DFT results

At the GGA-PBE level, KYTi₂O₆ in P4/mmm (at p = 1.5 GPa) (remark: doubtful) shows a mean electron mass of 0.59 electron masses.

At the r²SCAN level, HfZrTiN₃ in P3̄m1 (P3̄m1 atomic arrangement with 0% mixed pairs) shows a density of states within about 0.4 eV of the Fermi level of 0.327 states/eV per atom.

At the PET-OMat-S (machine-learned potential) level, Hf2ZrTiO8 in R3m shows a volume of 10.6 Å³ per atom.

According to r²SCAN, LaLuAl₂O₆ in P3̄m1 (biaxial ε∥ = +2.25%, (112̄0) plane) has a mean electron mass of 0.40 electron masses.

At the GGA-PBEsol level, MgZnSe₂ in P3m1 (biaxial ε∥ = -1.6%, (0001) plane) shows a strain normal to the (0001) plane of 1.222 %.

According to PBE0@PBE, GeSe₂ in I4̄2d has a computed band gap of 3.16 eV. As measured, GeSe2 (amorphous) has an optical gap of 2.24 eV (298 K, approximate).

According to GFN1-xTB (tight binding), W3MoSe8 in P-6m2 (remark: doubtful) has a mean electron mass of 0.92 electron masses.

According to PBE+D3(BJ), GaBNP in P6̄m2 has a volume of 14.9 Å³ per atom.

According to GGA-PBE, Ta₃Al in Pm3̄n has a computed band gap of 0.00 eV. Measurements on Ta3Al (phase not stated) find a band gap of 0 eV (metallic, no gap).

According to SevenNet-0 (machine-learned potential), WMoO₆ in P2₁ (biaxial ε∥ = +1%, (001) plane) (remark: doubtful) has an energy relative to the unstrained cell of 1.679 meV/atom and a mean in-plane stress, positive in tension of 1.949 GPa.

At the GGA-PBEsol level, LaIn2N3 in P-3m1 (remark: doubtful) shows a static permittivity of 64.5.

At the DFT-LDA level, InGaAl2P4 in R3m shows a hole mass (harmonic mean over directions) of 0.337 m_e.

At the GFN1-xTB (tight binding) level, wurtzite InAs shows a volume of 28.1 Å³ per atom. When InAs (F-43m) is measured, the volume is 27.79 Å³/atom (diffraction).

At the MEAM (force field) level, Fe₃Co₂ in Fmmm (biaxial ε∥ = -2%, (100) plane) shows a volume of 11.3 Å³ per atom.

At the GGA-PBEsol level, LaYAl₂O₆ in P4/mmm (remark: doubtful: it includes the strain energy of another functional's geometry) shows an energy of formation of -3.39 eV per atom.

According to GGA-PBEsol, HfZrTi₂Si₄ in Pm has a volume of 15.9 Å³ per atom.